We ran LAK on cubic N4Si3 (+4.5% uniaxial strain parallel to [111]) and found that its volume per atom is 9 Å³/atom. Measurements on unstrained N4Si3 (P63/m) find a volume of 10.40 Å³/atom (295 K, diffraction). We ran PET-OMAD-S (machine-learned potential) on Au3SbSe4 (space group I-42m, tetragonal) and found that its volume per atom is 26 Å³/atom.